According to r2SCAN, Nd₄Ni₇In₈ in Cmmm has an enthalpy of formation of -0.45 eV/atom.

According to r2SCAN+rVV10, the TiSCl(012) surface in Pmmn has a γ_surf of 0.30 J m-2.

According to r2SCAN, Cu2MnSn in Fm-3m has a V/N of 14.9 Å^3/atom. In the lab, it shows a volume of 14.72 Å³/atom (diffraction).

At the r2SCAN level, Gd₃Ni₂Si₂N₃ in I4/mmm shows a V/N of 14.2 Å^3/atom.

At the HSE06 level, HfNF in R-3m shows a theoretical minimum direct band gap of 3.88 eV and a density of 7.78 g/cc.

At the RPBE level, the kagome CoSn(0001) surface (NM calculation) shows a work function φ of 4.36 eV.

According to r2SCAN+rVV10, CsNi₂In₉ in P6/mmm has a shear elastic modulus of 28 GPa and an E of 72 GPa.

At the r2SCAN level, cubic PbMn₇O₁₂ shows a V/N of 10.2 Å^3/atom.

At the DD-r2SCANH with spin-orbit coupling level, Mg7Al16SnGe8N32 in I-42m shows a theoretical E_gap of 1.53 eV.

At the the study of a defect (r2SCAN, against HSE06's band edges) level, a gallium interstitial in ordered Ga₀.₅Al₁.₅O₃ in P1̄ shows an E_form (mid-gap Fermi level, growth conditions favoring the defect) of 4.62 eV and a formation energy of the interstitial with the Fermi level at midgap, referenced to the pure element of 4.44 eV.

At the r2SCAN level, the (001) surface of BaWO4 in P21/c shows a γ_surf of 0.49 J m-2.

According to RPBE, the Ba₂Au₃Pb₅(101) surface in Ibam (remark: relaxed again to a volume 8% larger than its try's) has a RPBE Ead(COOH) of -0.35 eV, a RPBE Ead(HCOO) of -1.65 eV and a ΔE_COOH* − ΔE_HCOO* calculated with RPBE of 1.304 eV.

At the PBEsol level, a dilute Cl solute in ScHf₃N₄ in Pm3̄m shows a ΔH_sol(Cl on N site) of 0.93 eV, a solution energy of Cl on the N site at saturation of 3.57 eV and a relaxation volume of Cl on the N site of 10.2 Å^3.

According to r2SCAN, ZnInAlO₄ in Cmcm has a compression modulus of 176 GPa.

According to HSE06, Sr₃Ga₃SbSi₂O₁₄ in P321 has a magnetization M of 0.00 μ_B/atom.

At the r2SCAN+U level, the bismuth nickel manganese oxide(111) surface in C2/c shows a γ_surf of 0.85 J m-2.